First-principles data

GaAs, (110)-oriented surface, d_slab = 8.0 Å
functional: PBE+SOC
ionization energy: 4.85 eV
experimental value: ionisation energy 5.47 eV ((110) face)

ordered Zr0.5Ti0.5Si2 (Amm2), V_{Si}^{×} (site 2 of 4), periodic cell with 30 atoms
functional: r2SCAN
DOS near EF (about ±0.4 eV): 0.275 states/eV per atom

RbCu4S3 (P4/mmm), S_{i}^{×}, 32 atoms per supercell, pure elements as reference
functional: PBEsol
E_form: 1.44 eV

tetragonal PbTiO3 (P4mm), neutral Pb-on-Ti antisite, 30-atom cell, from the pure elements
functional: PBEsol
E_form: 7.72 eV

Nb2WMo2 (R-3m), (0001) surface, 9.2 Å film
functional: PBEsol
surface energy: 3.50 J/m²

Y2O3 (R-3c), (0001)-oriented surface, d_slab = 14.9 Å
functional: PBE
calculated Eg^dir: 2.307 eV
experimental value: bulk Y2O3 (Ia-3): band gap 5.6 eV (approximate)

marcasite FeTe2 (Pnnm), neutral Fe vacancy, 24-atom cell
functional: HSE03
remark: doubtful
total spin moment per cell: 2.543 μ_B

InAs, In_{As}^{×}, periodic cell with 32 atoms
functional: r2SCAN
remark: doubtful: the moment doesn't fit the electron count, so bands are partly filled on this k-mesh
total spin moment per cell: 0.963 μ_B
largest atomic spin magnetic moment: 0.142 μ_B

ZrC (R3m), Zr_{i}^{×}, periodic cell with 28 atoms
functional: rev-vdW-DF2
calculated HOMO-LUMO gap: 0.000 eV

Sn3Ge2C3 (Cmm2)
functional: PBE
remark: doubtful: it includes the strain energy of another functional's geometry
alloy formation enthalpy from the P-43m parent compounds Sn3C5 and Sn3Ge5: -37.93 meV atom⁻¹

ordered Zr0.5Ti0.5Si, (100) film, ≈8-Å-thick layer with the outermost Ti substituted by Hf, indices in the ordered crystal's lattice basis
functional: PBE
vacuum work function: 3.54 eV

VO2(R), (100)-oriented surface, d_slab = 4.5 Å
functional: r²SCAN+rVV10
magnetic moment: 0.33 Bohr magnetons per atom

ZnSiPAs (R3m), (11-20)-oriented surface, d_slab = 7.8 Å
functional: PBE
ionization energy: 4.96 eV

AlN (F-43m)
functional: PBEsol
maximum zone-centre vibrational frequency of the computational cell: 703.8 cm^-1

Ge5C3 (P-43m)
functional: GFN1-xTB (tight binding)
Voigt–Reuss–Hill shear modulus: 68.98 GPa
Hill Young's modulus EH: 173.8 GPa
maximum zone-centre vibrational frequency of the computational cell: 513.4 cm^-1
mixing energy relative to C and Ge in the Fd-3m structure: 1015 meV atom⁻¹
Poisson's ratio from the Hill-averaged bulk and shear moduli: 0.260
empirically estimated Vickers hardness: 10.42 GPa

GeSi3C3Sn (P3m1)
functional: GFN1-xTB (tight binding)
DOS near EF (about ±0.4 eV): 0.091 states/eV per atom